First-principles data

formula, symmetry, system, theory, remark, result, experiment
intermetallic ZrTi5Sn2, I4/mmm, -, WC, -, electronic density of states near the Fermi level (within about 0.4 eV) 1.449 states/eV per atom, -
YZrCd2, P4/mmm, -, DFT (PBEsol), -, V/N 22.8 Å³ per atom, -
V3Ta2NbC6 (vanadium tantalum niobium carbide), P-3m1, -, DFT (PBEsol), -, V/N 9.9 Å³ per atom, -
OsNO2F6, Cmmm, pressure: 6 GPa, rVV10, "doubtful: differences from other cells or methods may come from unequal k-meshes, smearings or other settings", largest local magnetic moment (spin contribution) 1.601 μB, -
Li6TePo2, Immm, -, DFT (PBEsol), -, formation energy -0.90 eV atom⁻¹, -
β-TeO3, -, -, PET-OMat-S+D3(BJ) (machine-learned potential), -, lattice thermal conductivity (κ_xx + κ_yy + κ_zz)/3 at 300 K 49.64 W/m·K; lattice thermal conductivity κ_⊥ (normal to c) at 300 K 42.86 W/m·K; lattice thermal conductivity κ_L along c at 300 K 63.20 W/m·K; isotropic average of the lattice thermal conductivity tensor at 300 K in the absence of isotopic disorder 51.37 W/m·K, -
8H-SiC, -, uniaxial strain ∥ [1-100]: -1.5%, DFT (r2SCAN), -, unit cell dimension a 3.047 Å; cell parameter along the c axis 20.16 Å; ρ_calc 3.257 g/cc; average nearest-neighbor distance 1.870 Å; shortest center-to-vertex distance in the Si coordination polyhedron 1.869 Å; maximum distance from Si to its first-shell neighbors 1.892 Å, "unstrained SiC (8H, P63mc): a = 3.079, c = 20.147 Å (300 K); unstrained SiC (mixed 4H and 6H, P63mc): density 3.21 g/cm³ (ceramic, sintered with 1.5 wt% C added, about 0.6 wt% O in powder)"
intermetallic Hf2CrIn, P4/mmm, uniaxial strain ∥ [100]: +0.8%, rev-vdW-DF2, -, calculated energy band gap 0.00 eV, -
HfZrPtSe6, P3m1, -, HSE06+D3(BJ), -, V/N 22.5 Å³ per atom, -
LaYBi2O4Se2, Amm2, -, hybrid DFT (HSE06), doubtful: it includes the strain energy of another functional's geometry, mixing energy relative to LaBiO2Se and YBiO2Se in the I4mm structure 2.733 meV per atom, -
Li2MnSnSe4 (lithium manganese tin selenide), I-4, under biaxial strain of -3% in the (001) plane, DFT (PBEsol), -, maximum zone-centre vibrational frequency of the computational cell 376.6 cm⁻¹; largest local magnetic moment (spin contribution) 4.117 μB; strain energy E_s 4.236 meV per atom; mean in-plane normal stress in the tension-positive convention -0.953 GPa, -
InAlP2 (indium aluminum phosphide), I-42d, under biaxial strain of -3% in the (001) plane, hybrid DFT (HSE06), without LO-TO splitting, highest-frequency Γ mode without LO–TO splitting 464 cm⁻¹, -
intermetallic Ca2RhPdGa, Imm2, -, hybrid DFT (HSE06), -, formation energy -0.79 eV atom⁻¹, -
ScAgSe2 (scandium silver selenide), P-3m1, -, DFT (r2SCAN), -, formation energy -1.29 eV atom⁻¹, -
NaCaLaF6 (sodium calcium lanthanum fluoride), P3, under biaxial strain of -3% in the (0001) plane, DFT (LDA), -, calculated E_g (direct) 7.020 eV, -
Ba2SrTl3S3Cl3, Cm, -, rVV10, -, hole effective mass m_h* harmonically averaged over directions 0.970 m_e; isotropic shear modulus μ (Hill approximation) 10.39 GPa; modulus of elasticity (Hill average) 27.34 GPa; maximum zone-centre vibrational frequency of the computational cell 210.7 cm⁻¹; mixing energy relative to SrTlSCl and BaTlSCl in the R3m structure 0.056 meV per atom; ν (Hill average) 0.316, -
tetragonal Fe2B, -, pressure: 4 GPa, r2SCAN+rVV10, -, electronic density of states near the Fermi level (within about 0.2 eV) 0.475 states/eV per atom; DOS spin polarization near E_F -49.65 %; largest local magnetic moment (spin contribution) 2.415 μB, "Fe2B (tetragonal CuAl2-type, I4/mcm) at ambient pressure: ordered moment 1.9 μB (for Fe)"
Al2S2IBr, Cm, -, rev-vdW-DF2, -, B_0 15 GPa, -
KNa3N4Cl2, Cm, -, hybrid DFT (HSE06), -, electronic density of states near the Fermi level (within about 0.4 eV) 0.299 states/eV per atom; mixing energy relative to K2N2Cl and Na2N2Cl in the C2/m structure 14.09 meV per atom, -
CaAu2Si2, I4/mmm, on the lattice of CaAu2Ge2, DFT (r2SCAN), doubtful, frequency of the lowest Γ-point optical mode (negative values denote imaginary frequencies) 20.67 cm⁻¹, -
ScGaAl2N4 (scandium gallium aluminum nitride), Pmm2, -, DFT (r2SCAN), -, calculated E_g (direct) 3.097 eV, -
intermetallic TaIr, Pnma, -, PET-OMat-S (machine-learned potential), -, B_0 246 GPa, -
Si3C, P-4m2, under biaxial strain of -0.8% in the (001) plane, DFT (PBEsol), -, "electronic density of states near the Fermi level (within about 0.2 eV) 0.182 states/eV per atom; average v_F 4.438 10⁵ m/s; free-carrier plasma energy averaged over all directions 2.514 eV; bare in-plane plasma frequency ω_p,ab 2.751 eV; free-carrier plasma energy in the c direction 1.956 eV; ⟨ρλ⟩ (orientational average) 37.65 10⁻¹⁶ Ω m²", -
Sc2InS, C2/m, -, DFT (PBEsol), -, electronic density of states near the Fermi level (within about 0.4 eV) 0.501 states/eV per atom, -
intermetallic Au3Ag4, Immm, uniaxial strain ∥ [010]: +1.2%, DFT (r2SCAN), -, frequency of the lowest Γ-point optical mode (negative values denote imaginary frequencies) 32.67 cm⁻¹, -
HIrSSe, R3m, -, DFT (PBEsol), -, V/N 17.8 Å³ per atom, -
BaHgSe2 (barium mercury selenide), Amm2, uniaxial strain ∥ [100]: +1%, r2SCAN+D3(BJ)+SOC, -, V/N 31.2 Å³ per atom, "unstrained BaHgSe2 (Pmc21): volume 30.76 Å³/atom (153 K, diffraction)"
TaNb2CN2, Amm2, -, hybrid DFT (HSE06), doubtful: it includes the strain energy of another functional's geometry, formation energy -0.96 eV atom⁻¹, -
MgBeSn2P2As2, P1, "(001) biaxial strain, ε_∥ = +3%, ε_⊥ = 0", DFT (r2SCAN), -, calculated energy band gap 0.95 eV, -
Cs2K3NaH4F2, C2, under biaxial strain of +1% in the (001) plane, r2SCAN+SOC, -, strain energy E_s 0.433 meV per atom; mean in-plane normal stress in the tension-positive convention 0.294 GPa, -
B3N2As, P3m1, -, hybrid DFT (HSE06), -, calculated energy band gap 0.00 eV, -
HfTa2VC3 (hafnium tantalum vanadium carbide), R3m, -, DFT (PBEsol), -, "single-crystal elastic constant C33 372.4 GPa; single-crystal elastic constant C44 40.13 GPa; ν (Hill average) 0.349; speed of sound (longitudinal, polycrystalline) 5.329 km/s; S-wave velocity of the polycrystalline material 2.569 km/s; Debye temperature from elastic constants 376.6 K", -